Within HSE06 hybrid DFT, HgAsOSe (C2) is found to have a computed direct gap Eg,dir of 2.188 eV.
Within HSE06 hybrid DFT, MgCd2Se2Te (Imm2) is found to have a computed direct gap Eg,dir of 1.907 eV.
Within HISS, Heusler TiFe2Sn (Fm-3m) (+1.8% shear strain between [001] and [110]) is found to have a computed direct gap Eg,dir of 2.202 eV, an E_strain of 2.250 meV/atom and a tangential stress of 3.080 GPa.
Within r2SCANh, magnesium boron nitride (P4/mmm) (-1% uniaxial strain along [001]) is found to have a computed direct gap Eg,dir of 1.391 eV, an E_strain of 1.013 meV/atom and a uniaxial tensile stress (negative in compression) of -2.902 GPa.
ZnSiN2 (I-42d) (+3% biaxial strain in the (110) plane, other dimensions held) was studied in HSE06 hybrid DFT, where its computed direct gap Eg,dir equals 4.463 eV, its E_strain equals 28.41 meV/atom and its average in-plane normal stress (+ tensile, − compressive) equals 13.88 GPa.
Within HSE06 hybrid DFT, B2PAs (P-4m2) (-1.2% uniaxial strain along [100]) is found to have a computed direct gap Eg,dir of 1.936 eV.
SiSSe (Ima2) (+1% biaxial strain in the (010) plane) was studied in HSE06+D3, where its computed direct gap Eg,dir equals 3.804 eV.
Experiment gives GaAlO3 (alloy, R-3c) a band gap of 6.45 eV (film, XPS energy-loss onset). GaAlO3 (P21/m) was studied in r2SCAN meta-GGA, where its computed direct gap Eg,dir equals 4.251 eV.
TeSe2 (C2) (-0.75% biaxial strain in the (010) plane) was studied in HSE06+D3(BJ), where its computed direct gap Eg,dir equals 1.326 eV.
BaHfAs2O8 (C2/m) was studied in mBJ, where its computed direct gap Eg,dir equals 6.023 eV.
Within rev-vdW-DF2, ZrSn2Se6 (P-3m1) is found to have a computed direct gap Eg,dir of 0.763 eV.
NaAg2Cl3 (I4/mmm) was studied in HSE06 hybrid DFT, where its computed direct gap Eg,dir equals 4.378 eV, its harmonic mean of the directional hole effective masses equals 0.730 m0, its Hill-averaged shear modulus GH equals 10.79 GPa, its Young's modulus (Voigt–Reuss–Hill average) equals 29.41 GPa, its c11 equals 48.76 GPa and its c12 equals 29.67 GPa.
rhombohedral Al4C3 (R-3m) was studied in HSE06 hybrid DFT, where its computed direct gap Eg,dir equals 2.900 eV.
Experimentally, unstrained SnS (alpha-SnS, orthorhombic Pnma) has a smallest direct gap of 1.39 eV (single crystal, 27 K, spectroscopic ellipsometry). Within HSE06 hybrid DFT, α-tin monosulfide (-1.5% biaxial strain in the (001) plane) is found to have a computed direct gap Eg,dir of 1.618 eV.
Within SCAN0, B3N2P (R32) is found to have a computed direct gap Eg,dir of 4.040 eV.
RaAuTeF (P4/nmm) was studied in HSE06 hybrid DFT, where its computed direct gap Eg,dir equals 1.268 eV and its harmonic mean of the directional hole effective masses equals 0.390 m0.
Mg2OS (Pmmn) (+1.6% biaxial strain in the (001) plane, other dimensions held) was studied in WC, where its computed direct gap Eg,dir equals 2.982 eV.
Within r2SCANh, Ba2SrSeO6 (R-3) (on the lattice of Ba2SrTeO6) is found to have a computed direct gap Eg,dir of 3.616 eV.
In the lab, unstrained MgSe (zinc blende, F-43m) shows a band gap of 4.05 eV (300 K). rock-salt magnesium selenide (+4.5% biaxial strain in the (110) plane) was studied in MN12-L, where its computed direct gap Eg,dir equals 3.355 eV.
ScNaSe2 (scandium sodium selenide) (R3m) was studied in HSE06 hybrid DFT, where its computed direct gap Eg,dir equals 2.938 eV.
Within HSE06 hybrid DFT, CdHOBr (P63mc) (+1.5% biaxial strain in the (0001) plane) is found to have a computed direct gap Eg,dir of 2.909 eV.
CsNa2P (cesium sodium phosphide) (R-3m) was studied in HSE06 hybrid DFT, where its computed direct gap Eg,dir equals 0.821 eV.
SiBr4 (I-42m) (at 2 GPa) was studied in HSE06+D3, where its computed direct gap Eg,dir equals 5.452 eV.
Sc2InN3 (scandium indium nitride) (Immm) (at 5 GPa) was studied in B3PW91, where its computed direct gap Eg,dir equals 3.221 eV.
Measurements on SiP (Cmc21) find a band gap of 1.71 eV. silicon phosphide (R-3m) was studied in revPBE0, where its computed direct gap Eg,dir equals 3.500 eV.
Within HSE06 hybrid DFT, BeCdGe2P4 (I-4) (on the lattice of BeCdSi2P4) is found to have a computed direct gap Eg,dir of 1.962 eV.
Within vdW-DF3-opt1, Ag3VS3Se (R3m) is found to have a computed direct gap Eg,dir of 0.917 eV.
Measurements on BP (F-43m) find a smallest direct gap of 4.25 eV (film, photo- and electroreflectance). c-boron phosphide (-2.4% biaxial strain in the (111) plane) was studied in GFN1-xTB (tight binding), where its computed direct gap Eg,dir equals 2.706 eV.
CsSnH (cesium tin hydride) (Ama2) (+1.5% shear strain between [010] and [100]) was studied in HSE06 hybrid DFT, where its computed direct gap Eg,dir equals 1.129 eV, its E_strain equals 0.063 meV/atom and its tangential stress equals 0.040 GPa.
In the lab, MgTa2O6 (P42/mnm) shows a band gap of 4.28 eV (absorption edge in optical transmission). magnesium tantalate (Imm2) was studied in r2SCAN meta-GGA, where its computed direct gap Eg,dir equals 3.574 eV.
CsKAs2O4 (C2) was studied in HSE06 hybrid DFT, where its computed direct gap Eg,dir equals 3.957 eV.
Within RS-DDH, MgHgSe2 (magnesium mercury selenide) (P-4m2) (+3.6% biaxial strain in the (001) plane, other dimensions held) is found to have a computed direct gap Eg,dir of 1.118 eV.